Simulation summary

According to DFT (r2SCAN), L12 TiPd3 (Pm-3m) (+2.4% biaxial strain in the (111) plane, other dimensions held) has a lowest q = 0 optical phonon frequency ν_opt (minus sign if imaginary) of 104.9 cm-1. According to DFT (PBEsol), Ti₃TaAl₂C₂ (P3̄m1) has an electronic density of states near the Fermi level (within about 0.4 eV) of 0.350 states/eV per atom. At the HISS level, CuPtNiGa (P4/nmm) (constrained to the PtAuNiGa lattice) shows an electronic density of states near the Fermi level (within about 0.2 eV) of 0.285 states/eV per atom. According to DFT (PBEsol), Sc6AlGaO (P42/mmc) has a theoretical electronic band gap of 0.00 eV. In experiments on unstrained LaAlO3 (perovskite, R-3c), the band gap is 5.6 eV. According to HSE12s, rhombohedral LaAlO3 (R-3c) (+4.5% shear strain between [0001] and [11-20]) has a theoretical minimum direct band gap of 5.152 eV and a median of the optical transition energies of 10.94 eV. According to hybrid DFT (HSE06), Ca₂GeTe₄ (P2₁/m) has a theoretical minimum direct band gap of 0.643 eV. At the DFT (r2SCAN) level, SrFe2Se6 (P-31m) (at 1 GPa) shows a magnetic moment per atom of 0.54 μ_B/atom. At the DFT (PBEsol) level, Ru2CoNi2Al3 (R3m) (+3% uniaxial strain along [1-100]) shows an electronic density of states near the Fermi level (within about 0.2 eV) of 0.779 states/eV per atom, a spin polarization near EF of -45.65 %, a largest single-site spin moment (m_max) of 1.681 μ_B, an energy difference ΔE with respect to the unstrained lattice of 6.818 meV per atom and a stress along the uniaxial loading direction (positive for tension) of 5.548 GPa. According to r2SCAN+rVV10, C₆H₁₈Cr₂N₁₂ (R3̄) (at 4 GPa) has a mean atomic volume of 8.7 Å^3/atom. According to DFT (r2SCAN), RuNiAl (P3m1) (remark: doubtful; without LO-TO splitting) has a highest phonon wavenumber at q = 0 (without LO–TO splitting) of 372 cm-1. According to rev-vdW-DF2, HfZrTiTe₆ (Cm) has a mean atomic volume of 28.8 Å^3/atom. At the r2SCAN0 level, BiAgSeTe (R3̄m) shows a theoretical minimum direct band gap of 1.998 eV. According to PBEsol+DMFT, Mn₅PtNi₂ (I4/mmm) has a theoretical electronic band gap of 0.00 eV. According to DFT (PBEsol), NbIr (P4/mmm) has an electronic density of states near the Fermi level (within about 0.2 eV) of 0.811 states/eV per atom and a ⟨vF⟩ of 6.233 10⁵ m/s. According to GAM, CrMnPt₆ (P4/mmm) has a theoretical electronic band gap of 0.00 eV. At the DD-PBE0 level, Na3AlF6 (I4/mmm) (at 15 GPa) shows a theoretical electronic band gap of 12.19 eV. In the lab, HfS2 (P-3m1) shows a bulk modulus of 31.9 GPa. According to PET-OMat-S (machine-learned potential), HfS2 (Pca21) has a bulk modulus K of 98 GPa. According to SCAN, TlInF₆ (R3̄) (constrained to the BiInF₆ lattice) has a theoretical minimum direct band gap of 3.167 eV. At the hybrid DFT (HSE06) level, Sc6Ru3Rh2 (Immm) shows a theoretical electronic band gap of 0.00 eV. According to MACE-MPA-0 (machine-learned potential), MgRu₂P (Cmcm) has a bulk modulus K of 139 GPa. At the DFT (r2SCAN) level, La₂Ta₂C₃ (C2/m) shows an enthalpy of formation of -0.46 eV atom⁻¹. According to optB88-vdW, Ti₄N₅ (I4/m) (+5.4% shear, axes [110] and [001]) has an electronic density of states near the Fermi level (within about 0.2 eV) of 0.243 states/eV per atom. According to DFT (r2SCAN), Cu₂GaAlS₄ (I4̄) has a lattice constant a of 5.308 Å, a cell length c of 10.48 Å, a ρ_calc of 3.959 g/cm^3 and a mean NN distance of 2.276 Å. At the vdW-DF-cx level, Ga₂TeSe (P3̄m1) shows a CBM effective mass of 0.08 m0. Measurements on IrAl (Pm-3m) find a = 2.983 Å (powder) and a density of 13.709 g/cm³ (X-ray). At the DFT (r2SCAN) level, CsCl-type IrAl shows a lattice constant a of 2.994 Å, a ρ_calc of 13.56 g/cm^3, a mean NN distance of 2.593 Å, a smallest first-neighbour distance of aluminum of 2.593 Å and a maximum first-shell bond length around aluminum of 2.593 Å. At the DFT (PBEsol) level, Ag₃Ga₂BiSe₆ (C2/m) shows an enthalpy of formation of -0.28 eV atom⁻¹. According to hybrid DFT (HSE06), WPtCu (I4mm) has an electronic density of states near the Fermi level (within about 0.2 eV) of 0.338 states/eV per atom and a ⟨vF⟩ of 6.355 10⁵ m/s. According to BLYP, NbW (Cmmm) has an electronic density of states near the Fermi level (within about 0.4 eV) of 0.714 states/eV per atom. At the DFT (PBEsol) level, TiNbCo₂Cu (Ama2) shows a speed of sound (longitudinal, polycrystalline) of 5.863 km/s, an isotropic aggregate VS of 2.832 km/s and a Debye temperature derived from elastic moduli of 401.0 K. At the DFT (r2SCAN) level, TiNb₃W₃Al (R3) (under uniaxial strain of +1.5% in the [112̄0] direction, other dimensions fixed) shows an electronic density of states near the Fermi level (within about 0.2 eV) of 0.559 states/eV per atom, an energy difference ΔE with respect to the unstrained lattice of 4.022 meV per atom and a stress along the uniaxial loading direction (positive for tension) of 5.021 GPa. According to bond-order (force field), CdZnTe₂ (Pna2₁) has a mean atomic volume of 30.5 Å^3/atom. At the PET-MAD-S 1.6 (machine-learned potential) level, 211 MAX phase Nb₂AlC ([112̄0] axis strained uniaxially by +1.2%) shows an energy difference ΔE with respect to the unstrained lattice of 1.581 meV per atom and a stress along the uniaxial loading direction (positive for tension) of 2.949 GPa.